Simulation summary

| Compound | Space group | Method | V/N [A^3/atom] | experiment |
|---|---|---|---|---|
| AgSrAs | P4/nmm | DFT (PBEsol) | 23.6 | AgSrAs (P63/mmc): volume 24.55 Å³/atom (diffraction) |
| Hg6SnS3Te4 | Cm, #8 | DFT (PBEsol) | 28.2 | - |
| In3AlO4Cl4 | Fmm2, #42 | rVV10 | 18.8 | - |
| In2O3 | R-3, #148 | MACE-MPA-0+D3(BJ) (machine-learned potential) | 13.8 | In2O3 (R-3c): volume 12.61 Å³/atom (diffraction) |